Task: estimate the PET-OMat-S+D3(BJ) (machine-learned potential) result for ScInN2 [R-3m] (+1.5% biaxial strain in the (0001) plane).
Answer: volume 12.2 Å³ per atom

Q: What does PET-OMat-S (machine-learned potential) give for TaGe2 [I4/mmm] (at 9 GPa)?
A: The volume is 16.7 Å³ per atom.
When TaGe2 (P6222) at ambient pressure is measured, the volume is 15.79 Å³/atom (diffraction).

Q: What does BLYP give for Co3Al [Immm, no. 71]?
A: The volume is 12.0 Å³ per atom.

Task: estimate the DFT (r2SCAN) result for Be2Ir4GaAl [R-3m, no. 166].
Answer: volume 12.4 Å³ per atom

Q: What does rVV10 give for BN [P-6m2] (at 8 GPa)?
A: The volume is 8.0 Å³ per atom.
In the lab, BN (F-43m) at ambient pressure shows a volume of 5.91 Å³/atom (diffraction).

Task: estimate the DFT (PBE) result for Na2CoMnO4 [P-3m1, no. 164].
Answer: volume 10.3 Å³ per atom

Q: What does rigid-ion Morse (force field) give for MgZn5O6 [P3m1, no. 156] (-1% (0001) biaxial strain)?
A: The volume is 11.6 Å³ per atom.

Task: estimate the PET-MAD-S 1.6+D3(BJ) (machine-learned potential) result for TlGa3AlAs5 [R3m, no. 160].
Answer: volume 23.9 Å³ per atom